DFT results

Ga2AlBP4 (R3m) / PBEsol / enthalpy of formation -0.27 eV atom⁻¹
CdZn5S6 (P3m1), at 0.5 GPa / PET-OMAD-S (machine-learned potential) / mean atomic volume 19.9 Å3/atom
trigonal Ni$_{3}$PtFe$_{8}$ (P-3m1, No. 164) / MACE-MPA-0 (machine-learned potential) / softest optical mode frequency at q = 0 (negative if unstable) 20.97 cm-1
tetragonal Nb$_{2}$SiN (P4/mmm, No. 123) / PET-OMAD-S (machine-learned potential) / enthalpy of formation -0.31 eV atom⁻¹
zinc-blende beryllium sulphide, -2% axial strain in the [001] direction / r2SCAN / ε$_{s}$ 7.0
rhombohedral Co$_{4}$MgS$_{6}$ (R-3, No. 148) / PBEsol / electronic density of states near the Fermi level (within about 0.4 eV) 0.549 states/eV per atom
CoNi3Si8 (P4/mmm), +1% biaxial strain in the (001) plane / GFN1-xTB (tight binding) / strain-induced change in total energy 0.773 meV atom⁻¹ / average in-plane normal stress (+ tensile, − compressive) 0.854 GPa
ordered GeSe$_{0.25}$S$_{0.25}$Te$_{0.5}$ (#10) / HSEsol / calculated bandgap energy 0.29 eV
tetragonal zirconium dioxide (P4$_{2}$/nmc, No. 137), biaxially strained by -1.5% in the (001) plane / PET-MAD-S 1.6 (machine-learned potential) / mean atomic volume 11.0 Å3/atom; vs experiment: unstrained ZrO2 (P42/nmc): volume = 11.16 Å³/atom (diffraction)
P-copper tungsten sulfide, biaxially strained by -3% in the (001) plane / PBE+D3(BJ) / out-of-plane strain normal to (001) 1.823 %
rhombohedral Al$_{2}$Ga$_{2}$InN$_{5}$ (R3m, No. 160), +3% axial strain in the [1-100] direction / mBJ / calculated bandgap energy 1.83 eV
CrTi2HfN4 (Pmmm), -2% biaxial strain in the (001) plane / PBEsol / cell length a 2.965 Å / length of lattice vector b 4.209 Å / lattice constant c 6.034 Å / crystal density 8.429 g/cm^3 / mean nearest-neighbour distance 2.064 Å / shortest Ti–neighbor distance in the first coordination shell 2.049 Å